First-principles data

α-BiBr (C2/m) by r2SCAN+D4 → electron density-of-states effective mass 0.61 m0, smallest vertical gap to the next band up among states near the conduction band edge 0.00 eV, lightest principal electron mass 0.13 m0, largest principal value of the conduction-band effective mass tensor 4.31 m0, energy separation to the next conduction band at the CBM 0.04 eV, density of states effective mass of holes m_dh 0.57 m0
monoclinic BiF5NTa (P21/m, no. 11) by hybrid DFT (HSE06) → calculated smallest direct gap 4.13 eV, calculated energy gap including spin-orbit interaction 3.65 eV
rhombohedral La6O12W (R-3, no. 148) by hybrid DFT (HSE06) → calculated electronic band gap 4.59 eV
orthorhombic H2O2Pb (Fdd2, no. 43) by r2SCAN+rVV10 → E_form -1.11 eV/atom; vs lab value: H2O2Pb (phase not stated): formation enthalpy -515.9 kJ/mol (298 K, precipitated)
monoclinic C2HgN2S2 (C2/m, no. 12) by r2SCAN+rVV10 → volume per atom 19.1 Å³/atom; vs lab value: volume 20.12 Å³/atom (diffraction)
monoclinic Sn5Sr13Te18 (Cm, no. 8), gap: HSE06, wavelength: 589, thickness: 500 by r2SCAN+rVV10 with independent particles and HSE06's gap → polarization anisotropy of the absorption onset 0.85 eV, abs. coeff. (589 nm) 13.20 per μm, theoretical maximum solar cell efficiency for a film 500 nm thick 31.3 %, electronic contribution to the relative permittivity at the independent-particle level 8.68
triclinic AsCaHO4 (P1, no. 1) by r2SCAN, of the electrons alone, at long wavelengths → refractive index n 1.699, birefringence δ 0.039; vs lab value: AsCaHO4 (weilite, P-1): refractive index 1.688 (at 589 nm)
In3SbTe2 (P-3m1) by DFT (r2SCAN) → E_form -0.30 eV/atom